AsGa₃InP₃ (R3m) was studied in PBEsol, where its atomic volume equals 22.0 Å^3/atom.
Cs₂O₈PbSe₂ (R-3m) was studied in PBEsol, where its atomic volume equals 17.7 Å^3/atom.
reidite (ZrSiO4) (I41/a) (at 5 GPa) was studied in r2SCAN, where its atomic volume equals 9.7 Å^3/atom. In experiments on ZrSiO4 (I41/a) at ambient pressure, the volume is 10.09 Å³/atom (diffraction).
Within SevenNet-l3i5+D3(BJ) (machine-learned potential), Br₂FY (Immm) is found to have an atomic volume of 28.0 Å^3/atom.
BLiO₃Zn (P-1) was studied in r2SCAN, where its atomic volume equals 9.9 Å^3/atom.
Within HISS, insizwaite (Bi₂Pt) is found to have an atomic volume of 25.1 Å^3/atom. Measurements on it find a volume of 25.09 Å³/atom (diffraction).
Within PET-OMat-S (machine-learned potential), ordered CdS₀.₈Se₀.₂ (Cm) (+4.5% uniaxial strain along [010]) is found to have an atomic volume of 27.2 Å^3/atom.
cubic antiperovskite Ca₃GeO (Pm-3m) was studied in BLYP, where its atomic volume equals 21.9 Å^3/atom. When it is measured, the volume is 21.14 Å³/atom (diffraction).
Within LDA, SnSi5 (I-4m2) (at 4.5 GPa) is found to have an atomic volume of 20.7 Å^3/atom.
B₂GaNSb₂ (P3m1) was studied in r2SCAN, where its atomic volume equals 16.3 Å^3/atom.
Within BEEF-vdW, CGe₃Si₂ (I-4m2) is found to have an atomic volume of 18.7 Å^3/atom.
GaLaOS₂ (Pca2₁) was studied in SevenNet-l3i5 (machine-learned potential), where its atomic volume equals 20.6 Å^3/atom.
PtRh₂W₃ (P4/mmm) was studied in HSE12s, where its atomic volume equals 14.6 Å^3/atom.
C₃Hf₂Mo (P3m1) was studied in PBEsol, where its atomic volume equals 14.4 Å^3/atom.
CaMg5As4 (P-3m1) was studied in LDA, where its atomic volume equals 21.2 Å^3/atom.
Within HSE06+D3, hexagonal close-packed Ar (at 2 GPa) is found to have an atomic volume of 30.9 Å^3/atom.
BaCaPtSr₂ (P4/mmm) was studied in r2SCAN, where its atomic volume equals 42.8 Å^3/atom.
B2 AlRh (Pm-3m) was studied in r2SCAN-L, where its atomic volume equals 13.3 Å^3/atom.
Within r2SCAN-L, A15 Nb₃Sn is found to have an atomic volume of 18.7 Å^3/atom. Measurements on it find a volume of 18.42 Å³/atom (diffraction).
Ta₄Ti₃W₂ (P-3m1) was studied in r2SCAN, where its atomic volume equals 17.1 Å^3/atom.
AsBaGaRh₂ (I4mm) (-0.5% biaxial strain in the (100) plane) was studied in r2SCAN, where its atomic volume equals 21.2 Å^3/atom.
Within r2SCAN, rock-salt TaC (Fm-3m) is found to have an atomic volume of 11.2 Å^3/atom. In the lab, it shows a volume of 11.04 Å³/atom (diffraction).
Within optB88-vdW, Sc2SeS (R3m) is found to have an atomic volume of 19.1 Å^3/atom.
In2Al4N3As3 (P3m1) was studied in PBEsol, where its atomic volume equals 17.9 Å^3/atom.